Calculated properties

[rev-vdW-DF2] HfTaNbC3 in No. 156, under uniaxial strain of -1% in the [0001] direction: V/N = 11.4 Å³/atom
[PBE+D3(BJ)] rock-salt cadmium(II) sulfide: mass density = 6.048 g/cm^3, average nearest-neighbor distance ⟨d_NN⟩ = 2.707 Å, unit cell dimension a = 5.414 Å, minimum nearest-neighbour distance for Cd = 2.707 Å [lab value: a = 5.464 Å (powder); CdS (greenockite, hexagonal, P63mc): density = 4.82 g/cm³]
[PET-OMat-S (machine-learned potential)] FeNi3Si8 in No. 65: G_VRH = 41.51 GPa, Hill Young's modulus E_H = 113.8 GPa
[SevenNet-0 (machine-learned potential)] La2MoFeSi2 in No. 115: G_VRH = 24.40 GPa, Hill Young's modulus E_H = 65.24 GPa, second-order elastic constant C11 = 102.7 GPa, second-order elastic constant C12 = 60.57 GPa, second-order elastic constant C13 = 52.58 GPa, second-order elastic constant C33 = 75.10 GPa
[DFT-r2SCAN] AlPO4 in I-4, +2% biaxial strain in the (001) plane (remark: without LO-TO splitting): highest optical phonon frequency at Γ = 1127 cm⁻¹
[DFT-PBEsol] tantalum mononitride in No. 186 (remark: doubtful): mean Fermi speed = 3.117 10⁵ m/s
[PW91] ordered Ga0.5Al0.5Sb in No. 160, shear strain of +3.38% between the [1-100] and [11-20] directions (remark: doubtful: the gap is so narrow that the bands may be crossed or inverted): computed minimum vertical band gap = 0.086 eV
[DFT-PBE] sulvanite-type copper niobium selenide: static k value = 7.5
[DFT-PBEsol] Mg3B2O6 in No. 58, +0.75% (010) biaxial strain: longest Mg–neighbour distance in the first coordination sphere = 2.176 Å, (010) out-of-plane strain = -0.433 %
[SevenNet-l3i5 (machine-learned potential)] niobium monoarsenide in No. 109, under uniaxial strain of +2.4% in the [001] direction: frequency of the lowest Γ-point optical mode (negative values denote imaginary frequencies) = 126.5 cm⁻¹
[PET-MAD-S 1.6 (machine-learned potential)] ScCu4Al8 in No. 139: second-order elastic constant C44 = 51.45 GPa, Poisson's ratio (Voigt–Reuss–Hill average) = 0.271, polycrystalline longitudinal sound velocity = 6.245 km s⁻¹, aggregate shear-wave velocity V_S = 3.500 km s⁻¹, Debye temperature from elastic constants = 475.4 K
[DFT-PBE] SrPd2PAs in No. 99: V/N = 19.6 Å³/atom
[PET-MAD-S 1.6 (machine-learned potential)] ordered Si0.5Sn0.5 in No. 216: V/N = 27.4 Å³/atom
[PET-OMat-S (machine-learned potential)] CoNi2Cu3 in No. 8: frequency of the lowest Γ-point optical mode (negative values denote imaginary frequencies) = 104.4 cm⁻¹
[DFT-PBEsol] SiGe in Pmma: V/N = 21.4 Å³/atom
[WC] Hf2ZrTiO8 in No. 115 (remark: doubtful): directional harmonic mean hole mass ⟨1/m_h*⟩⁻¹ = 1.213 m_e
[DFT-PBEsol] PtPd2CoSi4 in No. 6: formation energy per atom = -0.67 eV/atom
[DFT-PBEsol] KInSn2O6 in P4/mmm, at 5 GPa: V/N = 12.7 Å³/atom
[DFT-r2SCAN] ordered Ta0.5Nb0.5Te2 in No. 187, +1% (0001) biaxial strain: mean density of states in a window of roughly ±0.2 eV centred on E_F = 0.936 states/eV per atom
[DFT-PBEsol] InAlO3 in No. 160, -1% (11-20) biaxial strain: elastic strain energy = 2.276 meV atom⁻¹, average of the two in-plane principal stresses (tension taken as positive) = -3.069 GPa
[TPSS] Li4RuIrO6 in No. 5, +0.8% (010) biaxial strain: largest local spin magnetic moment μ_spin = 1.672 Bohr magnetons
[DFT-PBE] CuAs2 in No. 58: formation energy per atom = 0.08 eV/atom
[DFT-r2SCAN] ordered Ge0.5Sn0.5Se2, 2D slab, +0.8% in-plane biaxial strain: ionisation energy = 6.21 eV
[PW91] rock-salt NbC in Fm-3m: mean density of states in a window of roughly ±0.2 eV centred on E_F = 0.384 states/eV per atom, mean Fermi speed = 7.779 10⁵ m/s
[GFN1-xTB (tight binding)] ordered CoGe0.25Si0.75 in No. 4, under uniaxial strain of +3.6% in the [010] direction: elastic strain energy = 5.061 meV atom⁻¹, uniaxial stress (tension positive) = 3.877 GPa
[DFT-PBEsol] FeGeSi in No. 46, opposite spins on successive (001) layers: mean density of states in a window of roughly ±0.4 eV centred on E_F = 0.444 states/eV per atom, largest local spin magnetic moment μ_spin = 1.195 Bohr magnetons, energy relative to the ferromagnetically initialized state = -16.55 meV per Fe atom
[r²SCAN+rVV10] Mg2YPO6 in No. 9, in the Mg2YVO6 lattice: computed VBM–CBM gap = 3.30 eV
[DFT-PBE] RbGaCuP2 in No. 115 (remark: doubtful: it includes the strain energy of another functional's geometry): formation energy per atom = -0.17 eV/atom
[revPBE+D3] AlB3N4 in No. 44, under an applied pressure of 1.5 GPa: computed VBM–CBM gap = 2.25 eV
[DFT-r2SCAN] GeSi2C3 in No. 186: second-order elastic constant C33 = 548.3 GPa, second-order elastic constant C44 = 160.8 GPa, Poisson's ratio (Voigt–Reuss–Hill average) = 0.162, empirical-model Hv = 28.37 GPa, polycrystalline longitudinal sound velocity = 10.52 km s⁻¹, aggregate shear-wave velocity V_S = 6.684 km s⁻¹
[PET-MAD-S 1.6 (machine-learned potential)] TiSiC2 in No. 160: frequency of the lowest Γ-point optical mode (negative values denote imaginary frequencies) = 198.5 cm⁻¹
[DFT-PBE] CdMnSe2 in R-3m, +1.5% uniaxial strain along [0001], other dimensions held: mean density of states in a window of roughly ±0.4 eV centred on E_F = 0.151 states/eV per atom, largest local spin magnetic moment μ_spin = 4.262 Bohr magnetons, elastic strain energy = 1.566 meV atom⁻¹, uniaxial stress (tension positive) = 1.532 GPa